First-principles data

According to VASP (PBEsol with hybrid band edges), B-doped Si with a doping level of 10^19.9 cm⁻³ and a growth temperature of 1200 °C has a log₁₀ of the valence-band hole concentration in cm⁻³ of 19.90, an acceptor depth of 0.0274 eV and a supersaturation in energy terms of -0.0294 eV.

According to PBE, the (111) surface of SrIr2 (Fd-3m) (another cut) has a γ_surf of 1.23 J m⁻².

According to r2SCAN, Li3OI (Pm-3m) has a net magnetization of 0.00 Bohr magnetons per atom.

According to PBE, CeZrReOs3 (P-3m1) has a calculated band gap of 0.00 eV.

At the r2SCAN level, phenacite (beryllium orthosilicate) shows a mass per unit volume of 2.97 g/cm3, an energy relative to competing phases of -15 meV/atom and a cohesion energy of 6.39 eV atom⁻¹. Measurements on Be2SiO4 (R-3) find a density of 2.95 g/cm³ (phenakite, specific gravity).

According to r2SCAN, orthorhombic RuNiSc (Imma) has a cell volume per atom of 14.8 Å3/atom.

According to r2SCAN+rVV10, tetragonal AuSmSb2 (P4/nmm) has a mass per unit volume of 9.98 g/cm3, an energy relative to competing phases of 43 meV/atom and a total density of states (TDOS) at E_F of 0.27 per eV per atom.

At the r2SCAN+rVV10 level, tetragonal Ga5Ag5Te6S4 (I-42d) shows a cell volume per atom of 26.1 Å3/atom.

According to G0W0 with spin-orbit coupling, rhombohedral Cd4CaCl10 (R-3m) has a calculated band gap of 5.94 eV.

According to r2SCAN, trigonal ThBe2N2(11-22) (P-3m1) has a γ_surf of 1.47 J m⁻².

According to r2SCAN, Ga2Al2C3 (F-43m) has a formation energy of 0.16 eV atom⁻¹.

At the r2SCAN+rVV10 level, trigonal Cu3CsS2 (P-3m1) shows a formation energy of -0.59 eV atom⁻¹.

According to our DFT code (PBEsol), HfO2: polar orthorhombic HfO2 with 1 C, 1 Ti and 1 H added, and 1 Hf removed, in charge state +1, structure 9fc1bd has an energy change from the start of -1.72 eV.

At the RPBE level, the −1% strained Rh3Ni/Rh(111) surface shows a center of the d band of -1.76 eV and a minimum exchange energy with the second layer of 0.03 eV.

According to PBEsol, ScAlF6 (R-3) has a calculated minimum direct band gap of 6.69 eV.

At the r2SCAN level, Cs2Pt3Tl5 (P6/mmm) shows a mass per unit volume of 7.42 g/cm3, an energy relative to competing phases of -19 meV/atom, a cohesion energy of 3.12 eV atom⁻¹ and a total density of states (TDOS) at E_F of 0.29 per eV per atom.

According to PBE, trigonal Rh11Ce4Ba2 (P-3m1) has a mass per unit volume of 9.47 g/cm3, an energy relative to competing phases of 50 meV/atom, a cohesion energy of 5.47 eV atom⁻¹ and a total density of states (TDOS) at E_F of 1.28 per eV per atom.

At the r2SCAN level, orthorhombic GaPtYb (Pnma) shows a formation energy of -1.11 eV atom⁻¹.

At the r2SCAN level, Rh2O3(II)-type diindium trioxide shows a cell volume per atom of 12.3 Å3/atom. Experiment gives In2O3 (R-3c) a volume of 12.61 Å³/atom (diffraction).

At the RPBE level, tetragonal RuTbSi(001) (P4/nmm) shows an E_ads(N) from RPBE of -0.97 eV.

At the r2SCAN+D4 level, beta-hafnium nitride bromide shows a calculated minimum direct band gap of 2.75 eV.

According to r2SCAN, hexagonal PtPdSi3(10-10) (P6_3mc) has a γ_surf of 1.10 J m⁻².

According to r2SCAN+rVV10, tetragonal Tl3CsCl4 (I4mm) has a net magnetization of 0.00 Bohr magnetons per atom.

According to VASP (PBEsol with hybrid band edges), aluminum-doped 4H-SiC with a doping concentration of 10^20.7 cm⁻³, annealed at 1200 °C after growth at 2000 °C, an anion share of 0.5 and a hydrogen pressure of 10^−1 bar (remark: hydrogen from H2 or its compound with the anion, whichever gives it the lower chemical potential) has a log₁₀ of the valence-band hole concentration in cm⁻³ of 17.79, an acceptor depth of 0.354 eV, a log₁₀ of the charge carried by compensating defects in e per cm³ of 19.7 and a supersaturation in energy terms of 0.472 eV.